Computed values

PET-OMat-S (machine-learned potential) run on Sc4Zr3TiIn4 in C2/m finished: volume per atom = 22.3 Å³/atom
DFT (r2SCAN) run on Ba2SrPbS4 in P2/m finished: volume per atom = 30.0 Å³/atom
optB86b-vdW run on NaAuC2 in C2/m finished: volume per atom = 17.9 Å³/atom
DFT (r2SCAN) run on aluminum selenide in R-3c finished: volume per atom = 20.5 Å³/atom [experiment: Al2Se3 (Cc): volume 24.63 Å³/atom (diffraction)]
DFT (PBEsol) run on InAl3P2SbAs in Amm2, at 6 GPa finished: volume per atom = 22.5 Å³/atom
DFT (r2SCAN) run on SrPdCuGe2 in I-4m2, at a pressure of 4 GPa finished: volume per atom = 18.4 Å³/atom
HSE12 run on YNi4In in F-43m finished: volume per atom = 14.2 Å³/atom
rVV10 run on SnIn2Te4 in R-3m finished: volume per atom = 32.9 Å³/atom